Crystal; Space group; System; Method; Remark; Result; experimental value
trigonal gallium aluminum nitride GaAl5N6; P3m1, no. 156; -; PBE+D3(BJ); doubtful: it includes the strain energy of another functional's geometry; formation enthalpy -1.25 eV atom⁻¹; -
trigonal indium gallium aluminum arsenide InGaAlAs3; P3m1, no. 156; -; HSEsol; -; calculated minimum direct band gap 0.953 eV; -
YAl3B2N6; P3m1; -; PBEsol; -; electron effective mass m* 1.49 m0; -
hexagonal close-packed Ir; -; -2% (0001) biaxial strain; PBE; -; V/N 14.3 Å³ per atom; unstrained Ir (Fm-3m): volume 14.15 Å³/atom (diffraction)
Zr2V3N5; R-3m; -0.75% uniaxial strain along [0001]; LDA; -; electronic density of states near the Fermi level (within about 0.2 eV) 0.716 states/eV per atom; -
PbHgS2; P3m1; -; PBE; -; V/N 31.3 Å³ per atom; -
zinc-blende InAs; -; shear strain of +2.25% between the [001] and [110] directions; PBEsol; -; "strain energy Es 1.457 meV atom⁻¹; σ_shear 0.768 GPa"; -
tetragonal Hg3SiO5; P4/nmm, no. 129; -; MACE-MPA-0 (machine-learned potential); -; formation enthalpy -1.18 eV atom⁻¹; -